{"formula": "hexagonal ReB2", "sg": "P63/mmc", "experimental value": "volume 9.08 Å³/atom (diffraction)", "xc": "r²SCAN+rVV10", "volume [Å³/atom]": 9}
{"formula": "Ba2AgO2Cl", "sg": "R-3m", "xc": "DFT-r2SCAN", "volume [Å³/atom]": 26}